formula & symmetry & system & measured & functional & cell volume per atom [Å³ per atom] \\
\hline
Pb2Si3C5 & R3m & - & - & PET-OMAD-S (machine-learned potential) & 13.2 \\
anatase TiO2 & I41/amd & - & volume = 12.01 Å³/atom (diffraction) & DFT (PBEsol) & 11.3 \\
CoMnSi & Pnma, orthorhombic & - & volume = 12.34 Å³/atom (diffraction) & DFT-LDA & 10.9 \\
C$_{3}$Hf$_{2}$Pb$_{3}$Sn$_{2}$ & R3m, rhombohedral & under an applied pressure of 2 GPa & - & PET-OMAD-S (machine-learned potential) & 20.3 \\